Within hybrid DFT (HSE06), GaAl2NP2 (Imm2) (P = 3 GPa) is found to have a calculated smallest direct gap of 1.377 eV.
Within DFT (PBEsol), CsRbPtH2 (R3m) is found to have a lowest optical-branch frequency at the BZ center (negative for an imaginary mode) of 52.67 cm-1, an orientationally averaged electronic relative permittivity ε_r,∞ of 3.457, a directionally averaged long-wavelength refractive index of 1.859 and a double refraction (n_e − n_o) of -0.088.
K2YO6I (Fm-3m) was studied in rVV10, where its K_0 equals 117 GPa.
Within hybrid DFT (HSE06), Mn3CuN (P-4m2) is found to have a formation enthalpy of -0.20 eV per atom.
KLa2F7 (Cmmm) was studied in PET-MAD-S 1.6 (machine-learned potential), where its formation enthalpy equals -4.11 eV per atom.
Within PET-MAD-S 1.6 (machine-learned potential), IrPt2Zn (P4/mmm) is found to have a c44 of 110.0 GPa, a Hill-averaged Poisson ratio of 0.337, an isotropic aggregate V_P of 4.294 km s⁻¹, a polycrystalline shear wave velocity of 2.132 km s⁻¹ and a Debye characteristic temperature from elastic data of 291.6 K.
TiNb2Mn3 (P4/mmm) (+0.5% strain applied along the [100] axis) was studied in SevenNet-l3i5 (machine-learned potential), where its E(ε) − E(0) equals 0.162 meV atom⁻¹ and its uniaxial stress (tension positive) equals 0.753 GPa.
Within MS-PBEl, Cu2CaSnSe3S (Cm) is found to have a CBM effective mass of 0.15 m_0.
MgAl2SnO6 (R3) was studied in MACE-MPA-0 (machine-learned potential), where its lowest optical-branch frequency at the BZ center (negative for an imaginary mode) equals 204.9 cm-1.
Within PET-OMat-S (machine-learned potential), Nb2PtCu (I4/mmm) is found to have a V/N of 15.9 Å^3/atom.
Experimentally, unstrained CaWO4 (I41/a) has a static permittivity of 10 (ceramic, microwave frequency, sintered 1150 C). Within DFT (r2SCAN), CaWO4 (P2/c) (+1.6% biaxial strain in (100), no Poisson relaxation) is found to have an ε(0) of 14.2.
Within DFT (r2SCAN), ScPtF6 (P-1) (remark: doubtful) is found to have a cell length b of 5.152 Å.
LuScCu2O2Se2 (P4mm) was studied in DFT (r2SCAN), where its lowest optical-branch frequency at the BZ center (negative for an imaginary mode) equals 41.59 cm-1.
CaAg2In (Fm-3m) (at 4.5 GPa) was studied in hybrid DFT (HSE06), where its V/N equals 20.5 Å^3/atom.
InAl3N3As (R3m) (biaxial ε_∥ = -0.75%, (0001) plane) was studied in HSE12s+SOC, where its calculated bandgap energy equals 0.00 eV.
Ca4Zn (I4/mmm) (on the lattice of Sr4Zn) was studied in hybrid DFT (HSE06) (remark: without LO-TO splitting), where its highest-frequency Γ mode without LO–TO splitting equals 122 cm-1.
Y4ZnGe3 (P4/mmm) was studied in rev-vdW-DF2 (remark: doubtful: it includes the strain energy of another functional's geometry), where its formation enthalpy equals -0.62 eV per atom.
Within DD-r2SCANH, K2Na2GeO4 (C2/m) (cell parameters taken from K2Na2SnO4) is found to have a calculated smallest direct gap of 3.406 eV.
Within DFT (PBEsol), CaZnOTe (P63mc) is found to have a calculated bandgap energy of 1.56 eV.
MgInNO (Pmc21) was studied in DFT (PBEsol), where its formation enthalpy equals -1.15 eV per atom.
Experimentally, LaPt3P (tetragonal antiperovskite, P4/nmm) has a Debye temperature of 218 K (ceramic, calorimetric, specific heat). LaPt3P (P4mm) was studied in hybrid DFT (HSE06), where its c33 equals 278.2 GPa, its c44 equals 73.68 GPa, its Hill-averaged Poisson ratio equals 0.329, its isotropic aggregate V_P equals 4.293 km s⁻¹, its polycrystalline shear wave velocity equals 2.166 km s⁻¹ and its Debye characteristic temperature from elastic data equals 274.9 K.
Ca3Se2Te (P-3m1) was studied in DFT (r2SCAN), where its formation enthalpy equals -2.17 eV per atom.
Within HSE06+BSE, LiCd2GaS4 (I-42m) is found to have a refractive index n at 589 nm with electron-hole interaction of 2.521.
Ge2Sn2S3Se (R3m) was studied in rev-vdW-DF2, where its V/N equals 24.2 Å^3/atom.
Within r2SCAN+D3(BJ), GeAsSe (Pnna) (biaxial ε_∥ = -3%, (001) plane) is found to have a maximum first-shell Se–neighbour separation r_max of 2.363 Å and a (001) out-of-plane strain of 2.584 %.
MoN2 (P63/mmc) (+2.4% strain applied along the [11-20] axis) was studied in PET-OMAD-S (machine-learned potential), where its E(ε) − E(0) equals 6.208 meV atom⁻¹ and its uniaxial stress (tension positive) equals 8.694 GPa.
VNbO5 (P4/nmm) was studied in MN12-SX, where its calculated smallest direct gap equals 3.308 eV.
Within M11-L, Zr2AuZn (Pmm2) is found to have a calculated bandgap energy of 0.00 eV.
Within r2SCAN+rVV10, Y4Fe4B3C (I4mm) is found to have a net magnetic moment μ of 0.51 Bohr magnetons per atom.
Within hybrid DFT (HSE06), MgYAu2Ga2 (P-3m1) is found to have a formation enthalpy of -0.68 eV per atom.
Within HISS, CrFeCoSn (F-43m) is found to have a calculated bandgap energy of 0.00 eV.
Pd2Si3 (P63/mmc) was studied in DFT (PBEsol), where its V/N equals 15.6 Å^3/atom.